Simulation summary

Compound & Space group & System & Method & Remark & Theoretical band gap [eV] & experiment \\
\hline
tetragonal AuAgCo$_{4}$Zr$_{6}$ & I4/mmm & +1% uniaxial strain along [001] & r2SCAN-L & - & 0.0 & - \\
rhombohedral bismuth oxyfluoride (BiOF) & R-3m & at 9 GPa & DFT-LDA & - & 2.8 & BiOF (P4/nmm) at ambient pressure: band gap = 3.64 eV \\
tetragonal Bi$_{3}$O$_{4}$Cl & P4/mmm & - & DFT (PBEsol) & - & 0.7 & Bi3O4Cl (C2/c): optical gap = 2.79 eV (powder, indirect) \\
hexagonal close-packed aluminum & - & +0.8% uniaxial strain along [0001] & r2SCAN+D3(BJ) & - & 0.0 & unstrained Al (Fm-3m): band gap = 0 eV (a metal, no gap) \\
trigonal Zr$_{3}$TiS$_{4}$Se$_{4}$ & P3m1 & +1% uniaxial strain along [1-100] & r2SCAN+D3(BJ) & - & 0.5 & - \\
trigonal ZnCdSr$_{2}$O$_{2}$Te$_{2}$ & P3m1 & - & HSE06 hybrid DFT & - & 2.2 & - \\
cubic Li$_{9}$NTe$_{3}$ & Pm-3m & - & PBE0-1/3 & - & 3.8 & - \\
Sn4Ge4SeSTe6 & Pm, no. 6 & (001)-plane biaxial strain: +2%, cell clamped out of plane & HSE06 hybrid DFT & - & 0.8 & - \\
Mo2TaSe2Te4 & P3m1 & - & HSE06 hybrid DFT & - & 0.0 & - \\
orthorhombic SiGe & Pnnm & - & rMGGAC & - & 1.2 & Si0.5Ge0.5 (alloy, amorphous): optical gap = 1.43 eV (film, hydrogenated a-Si,Ge:H, about 50 at.% Ge, magnetron sputtered, Tauc plot) \\
monoclinic AlLaBaS$_{4}$ & P2$_{1}$/m & - & HSE06 hybrid DFT & - & 2.7 & - \\
tetragonal CdNi$_{5}$P & P4/mmm & on the lattice of Ni5InP & HSE06 hybrid DFT & - & 0.0 & - \\
hexagonal MoWS$_{4}$ & P-6m2 & P-6m2 order with 50% unlike pairs & DSH & - & 1.6 & MoWS4 (alloy, P63/mmc): band gap = 1.4 eV (photoluminescence at ambient conditions) \\
tetragonal SnPb$_{2}$SiSb$_{4}$ & I-4 & - & DFT (PBEsol) & - & 0.0 & - \\
rhombohedral Cr$_{2}$MnSiSe$_{6}$ & R3 & +1% biaxial strain in the (0001) plane & HSE06 hybrid DFT & - & 0.8 & - \\
tetragonal MoW$_{3}$O$_{12}$ & I4mm & +2.4% uniaxial strain along [100], other dimensions held & GW (G₀W₀@r2SCAN) & - & 1.0 & - \\
rhombohedral cadmium cyanamide (CdCN$_{2}$) & R-3m & -2.4% biaxial strain in the (0001) plane, other dimensions held & GLLB-SC & - & 4.0 & - \\
C9H9ClN2O2 & P-1 & +2.4% biaxial strain in the (001) plane, other dimensions held & r2SCAN+D3(BJ)-ATM & - & 2.7 & - \\
trigonal MoHfSnS$_{6}$ & P3m1 & at 6 GPa & optB86b-vdW & - & 0.0 & - \\
tetragonal zirconium titanate (ZrTiO$_{4}$) & I-4m2 & - & HSE06 hybrid DFT & - & 3.7 & ZrTiO4 (alloy, Pbcn): band gap = 3.65 eV (diffuse reflectance at room temperature) \\
triclinic C$_{20}$H$_{10}$Br$_{8}$O$_{4}$ & P-1 & - & DFT-LDA & - & 1.9 & - \\
wolframite-type scandium tantalate & - & +1.2% uniaxial strain along [010] & M06-HF & - & 12.8 & - \\
tetragonal Al$_{2}$SSe$_{2}$ & I4$_{1}$md & -1.2% uniaxial strain along [110] & r2SCAN meta-GGA & - & 3.1 & - \\
triclinic Ru$_{4}$Nb$_{4}$CN$_{3}$ & P-1 & - & HSE06 hybrid DFT & - & 0.0 & - \\
orthorhombic gallium vanadate (GaVO$_{4}$) & Pnc2 & on the lattice of GaNbO4 & r2SCAN meta-GGA & - & 2.0 & - \\
C6H4S4 & P21/c & at 1.5 GPa & r2SCAN+D3(BJ)-ATM & - & 1.2 & - \\
W4S4Te3Se & Cm & - & HSE06+D3(BJ) & - & 0.5 & - \\
monoclinic indium monoselenide (InSe) & C2/m & +1% uniaxial strain along [100] & HISS & - & 2.2 & unstrained InSe (phase not stated): band gap = 1.2 eV \\
Sc2CI2 & P-3m1 & -0.5% biaxial strain in the (0001) plane & HSE06+D3 & - & 0.6 & - \\
cubic tin telluride (SnTe) & F-43m & - & r2SCAN meta-GGA & doubtful: the gap is so narrow that the bands may be crossed or inverted & 0.1 & SnTe (phase not stated): band gap = 0.3 eV (4.2 K, direct, band order inverted at L) \\
triclinic C$_{8}$H$_{7}$BrO$_{2}$ & P-1 & - & HSE06+D3 & - & 3.5 & - \\
Ruddlesden-Popper ZrBa$_{2}$O$_{4}$ & - & - & HSEsol & - & 4.5 & - \\